Calculated properties

Calculations on LaMg5Ga2 [Amm2] with r²SCAN+rVV10 yield a magnetization M of 0.00 μB/atom.
With r²SCAN, we obtain for a neutral vacant Se site (Va_Se) in monoclinic TlAsSe2 [P2_1/c] a vacancy-induced change in total magnetic moment of 0.00 μ_B.
Calculations on cubic In4SiS4 [Pa-3] with r²SCAN, without spin-orbit coupling, over all directions yield an effective mass of electrons of 0.20 m_0.
With HSE, we obtain for monoclinic TbTiO3Cl [C2/m] (remark: 4f levels left out) a computed band-gap energy of 4.94 eV.
Calculations on orthorhombic Sb2TeS5 [Pmmn] with r²SCAN+rVV10 yield a computed band-gap energy of 0.68 eV.
Calculations on the (114) ZrAl3-type Pd3In surface with r²SCAN (remark: on (114), next to Pd) yield an energy barrier for H2S dissociation from the molecularly adsorbed state (r²SCAN) of 0.15 eV, a transition-state energy ETS for dissociative adsorption of H2S (r²SCAN) of -0.657 eV and a final-state energy for H2S dissociation onto adjacent sites (r2SCAN) of -1.24 eV.
With an estimate of Ce³⁺'s light (r²SCAN+U ΔSCF and a learned potential's force constants), we obtain for monoclinic Li3GdI3Br3 [Cm] an estimated Stokes shift for trivalent cerium of 0.11 eV and an estimated FWHM of each of the two Ce³⁺ emission bands at 300 K of 126 meV.
With r²SCAN, we obtain for the (131) monoclinic ZrTi5C6 surface [C2/m] (remark: on (131), O next to Zr, H to C and Zr) an energy barrier for H2O dissociation from the molecularly adsorbed state (r²SCAN) of 0.40 eV and a transition-state energy ETS for dissociative adsorption of H2O (r²SCAN) of -0.346 eV.